Calculations on YbAg2 in Fd-3m with r2SCAN meta-GGA (remark: doubtful: two programs disagree under PBEsol) yield an enthalpy of formation of -0.37 eV per atom.
Calculations on Ge₃SeTe₂ in Pmmn, No. 59 with revPBE0 yield a calculated bandgap energy of 1.20 eV.
Experimentally, Ti2S (Pnnm) has a volume of 14.72 Å³/atom (diffraction). Calculations on Ti2S in P63/mmc with DFT (PBEsol) yield a volume of 15.5 Å3/atom.
Calculations on BrFPb in Cmcm, No. 63 (initial space group Cmcm) with LAK (remark: doubtful: it includes the strain energy of another functional's geometry) yield an enthalpy of formation of -2.07 eV per atom.
Calculations on C₁₆H₁₂Se₂ in P2₁/c, No. 14 with DFT-LDA (remark: doubtful: the result may have an error that comes from the set-up or the analysis) yield an average electron effective mass of 5.80 m_0.
With DFT-LDA, we obtain for NZr₆ in P3̄1m, No. 162 (ε_[112̄0] = -1%, uniaxial) a calculated bandgap energy of 0.00 eV.
Calculations on Li9BiSb2 in Immm with GW (G0W0 from r2SCAN) yield a calculated minimum direct band gap of 1.314 eV.
In experiments on NpB2 (P6/mmm), the saturation moment per atom is 0.1 μB (AlB2 type, approximate, magnetization). Calculations on neptunium diboride in P6/mmm, No. 191 with DFT-LDA yield a net magnetic moment μ of 0.00 Bohr magnetons per atom.
With HSE06 hybrid DFT, we obtain for Ag₂MgSiTe₄ in I4̄, No. 82 a volume of 31.3 Å3/atom.
With r2SCAN meta-GGA, we obtain for Co₁₂La in I4/mmm, No. 139 a volume of 12.5 Å3/atom.
In the lab, CuAlTe2 (I-42d) shows a band gap of 2.06 eV. Calculations on copper aluminum telluride in Pmn2₁, No. 31 with WC (remark: doubtful: the gap is so narrow that the bands may be crossed or inverted) yield a calculated bandgap energy of 0.08 eV.
With DFT-LDA, we obtain for CoFePt₂ in P4/mmm, No. 123 a DOS within ~0.2 eV of EF of 0.838 states/eV per atom, a Fermi-surface average of vF of 3.678 10⁵ m/s, a spin polarization near EF of -40.48 % and a maximum local spin moment of 2.862 μ_B.